DFT results

LiLuIn2 (space group Fm-3m) by PBE => calculated density 7.37 g/cm3, energy above the convex hull of competing phases 0 meV/atom, crystal binding energy relative to isolated atoms 2.95 eV/atom, electronic DOS g(E_F) 0.27 per eV per atom
ordered BSe0.2S0.8 (space group C2/m) by DD-r²SCANH with spin-orbit coupling => calculated E_g 3.5 eV
NeFe2F6 (space group Fm-3m) by r²SCAN+U => maximum magnetic moment on an individual atom 4.08 μ_B, magnetisation μ_0M 0.00 T, energetic preference for ferromagnetism over the lowest-lying alternative ordering -171 meV per magnetic atom
double perovskite strontium magnesium molybdenum oxide (space group I4/m) by HSE06 => average volume per atom 12 A^3/atom [observed: Sr2MgMoO6 (P-1): volume 12.29 Å³/atom (diffraction)]
hexagonal dinickel silicide by r²SCAN => formation energy from the elements -0.5 eV/atom [observed: Ni2Si (Pnma): formation enthalpy -132 kJ/mol]
Cu2Mn3O8 (space group C2/m), compare: mixture by LDA against the same mixture => LDA energy relative to the mixture of competing phases 38 meV/atom
KTl3F6 (space group R3) by HSE06 => net spin moment 0.0 μB per atom
TiVMn (space group Imma) by r²SCAN => formation energy from the elements -0.1 eV/atom
dirubidium oxide (space group Cmcm) by r²SCAN => average volume per atom 25 A^3/atom [observed: Rb2O (Fm-3m): volume 25.52 Å³/atom (diffraction)]
AgSi2P3 (space group Imm2) by r²SCAN => calculated density 3.67 g/cm3, energy above the convex hull of competing phases -8 meV/atom, crystal binding energy relative to isolated atoms 3.88 eV/atom
LiAl2NbO6 (space group R3) by derived from G0W0 with the Bethe-Salpeter equation (from r²SCAN) => calculated abs(E_g,opt − 5.2 eV) 0.27 eV
LuMgAg (space group P-62m) by r²SCAN => calculated density 7.64 g/cm3, energy above the convex hull of competing phases -25 meV/atom, crystal binding energy relative to isolated atoms 3.21 eV/atom, electronic DOS g(E_F) 0.71 per eV per atom
Li2MnCl4 (space group Imma) by r²SCAN+rVV10 => formation energy from the elements -1.9 eV/atom
Hf2As4O13F2 (space group C2) by an optimally tuned hybrid (PBE-based) => SR exact-exchange weight from optimal tuning 32.1 %, mean-square spread of the Wannier orbital chosen for optimal tuning 1.59 Å²
TiNb2 (space group P4/nmm) by PBE => formation energy from the elements 0.0 eV/atom
MoMnAs2 (space group P63/mmc) by r²SCAN => average volume per atom 17 A^3/atom
CuAuS (space group Cmcm) by r²SCAN+rVV10 => average volume per atom 18 A^3/atom
SrCaPb (space group Pnma), start: HSE06 by G0W0 from HSE06 => minimum direct G0W0 band gap (HSE06 starting point) 0.80 eV, E_g^dir − E_g (HSE06+G0W0) 0.00 eV
Cs2Se (space group Pnma) by HSE06 => calculated minimum direct band gap 2.76 eV
K2CdSnTe4 (space group I-42m) by r²SCAN => calculated density 4.84 g/cm3, energy above the convex hull of competing phases -20 meV/atom, crystal binding energy relative to isolated atoms 2.68 eV/atom
ThCo3Ni2 (space group P6/mmm) by r²SCAN => net spin moment 0.0 μB per atom
caesium hexafluorohafnate (space group P-3m1) by r²SCAN0 => calculated E_g 10.9 eV
cobaltic fluoride (space group R-3c) by r²SCAN => calculated density 4.00 g/cm3, energy above the convex hull of competing phases -138 meV/atom, crystal binding energy relative to isolated atoms 4.00 eV/atom [observed: density 3.88 g/cm³ (hexagonal), cohesive energy 3.77 eV per atom (heats of formation)]
diantimony pentoxide (space group C2/c) by diffusion Monte Carlo on cohesion (with LDA's fixed nodes) => atomisation energy per atom calculated with diffusion QMC 4.30 eV/atom [observed: cohesive energy 4.2 eV per atom]
GdMoO4Cl (space group C2/m) by r²SCAN+rVV10 => calculated minimum direct band gap 3.37 eV
silver(I) selenate (space group Fddd) by r²SCAN+rVV10 => G-modulus 10 GPa, Young's modulus of elasticity 29 GPa
RhSeI (space group P3m1) by rev-vdW-DF2 => average volume per atom 24 A^3/atom
Ta2N (space group P-31m) by r²SCAN => compression modulus 302 GPa [observed: Ta2N (phase not stated): bulk modulus 360 GPa]
orthorhombic sodium manganese(III) oxide by r²SCAN+U => calculated minimum direct band gap 2.09 eV
GaGe2Sb (space group Pmn21) by r²SCAN => calculated density 5.42 g/cm3, energy above the convex hull of competing phases 40 meV/atom, crystal binding energy relative to isolated atoms 3.36 eV/atom
Cs3NiO4 (space group I-42m) by r²SCAN => average volume per atom 24 A^3/atom
CsBaCl3 (space group Pnma) by PBE => average volume per atom 36 A^3/atom